Calculated properties

Task: estimate the DFT (PBE) result for the (1 1 0) surface plane of Pd in Fm-3m (13.9 Å film).
Answer: workfunction 4.9 eV
In the lab, the (110) surface of Pd (Fm-3m) shows a work function of 5.2 eV ((110) face).

Q: What does rev-vdW-DF2 give for a (110) slab of NaLiGaH2 (about 8 Å thick (on the ordered crystal's own axes), with Ag for the outermost Na)?
A: The workfunction is 3.6 eV.

Q: What does DFT-LDA give for a 2D form of NbSSe in R3m (2 layers) (remark: doubtful)?
A: The workfunction is 5.9 eV.

Task: estimate the DFT (PBE) result for the (10-10) surface plane of Na2LiSn in P6_3/mmc (4.3 Å film).
Answer: workfunction 2.8 eV

Task: estimate the DFT (r2SCAN) result for the (0 0 1) surface plane of ordered Hf0.5Zr0.5N in I4_1/amd (4.6 Å film).
Answer: workfunction 2.7 eV

Q: What does DFT (PBEsol) give for the (1 1 0) surface plane of NbP in I4_1md (7.0 Å film)?
A: The workfunction is 4.0 eV.

Q: What does PW91 give for a sheet of HfVS4?
A: The workfunction is 6.0 eV.

Q: What does DFT (PBE) give for a (111) slab of PtSn2 (about 11 Å thick, with Ru for the outermost Sn)?
A: The workfunction is 5.2 eV.

Task: estimate the DFT (PBEsol) result for the (1 0 0) surface plane of RhTe2 in Pnnm (13.5 Å film).
Answer: workfunction 4.7 eV

Task: estimate the DFT (PBE) result for the (1 1 0) surface plane of CsCl-type ScAg (4.9 Å film).
Answer: workfunction 3.6 eV

Task: estimate the DFT (PBEsol) result for the (1 0 0) surface plane of ScAu2 in I4/mmm (3.5 Å film).
Answer: workfunction 4.4 eV

Task: estimate the DFT-LDA result for the (10-10) surface plane of PdNi in R-3m (4.6 Å film).
Answer: workfunction 5.1 eV

Task: estimate the DFT (PBEsol) result for the (11-20) surface plane of WC-type NbN (7.3 Å film).
Answer: workfunction 4.1 eV
When NbN (phase not stated) is measured, the work function is 3.92 eV.

Task: estimate the DFT (r2SCAN) result for the (1 0 0) surface plane of MnP-type PtGe (11.5 Å film).
Answer: workfunction 4.9 eV

Task: estimate the DFT (r2SCAN) result for the (1 0 0) surface plane of HfCoNiSi2 in I-4m2 (5.6 Å film) (remark: doubtful).
Answer: workfunction 4.7 eV

Task: estimate the DFT-LDA result for an In-on-Pt substitution (next to 3 Se and 3 Te) in a sheet of Pt2SSe2Te (1 in 8) (remark: doubtful).
Answer: workfunction 5.5 eV

Q: What does DFT-LDA give for the (0 0 1) surface plane of alpha-WSi2 (7.9 Å film)?
A: The workfunction is 4.7 eV.
In experiments on WSi2 (I4/mmm), the work function is 4.7 eV (approximate mid-value of reported values).

Q: What does DFT-LDA give for a 2D form of SbP in Aem2 (3 layers) (remark: doubtful)?
A: The workfunction is 4.2 eV.

Task: estimate the DFT (PBEsol) result for the (10-10) surface plane of CoPd in P6_3/mmc (9.2 Å film).
Answer: workfunction 5.0 eV

Q: What does WC give for the (1 0 0) surface plane of PtNiGeSi in Pmn2_1 (5.4 Å film)?
A: The workfunction is 4.6 eV.

Task: estimate the DFT (PBEsol) result for the (0 1 0) surface plane of ScGe in Cmcm (10.0 Å film).
Answer: workfunction 2.9 eV

Q: What does DFT (PBEsol) give for the (10-10) surface plane of ordered Sr0.5Ca0.5Mg2 in P6_3mc (5.5 Å film)?
A: The workfunction is 2.9 eV.

Q: What does DFT (PBE) give for the (11-20) surface plane of CdCuS2 in P3m1 (3.8 Å film)?
A: The workfunction is 5.9 eV.

Task: estimate the DFT (r2SCAN) result for the (1 1 0) surface plane of CoCuAl2 in P4/mmm (6.1 Å film) (remark: doubtful).
Answer: workfunction 4.7 eV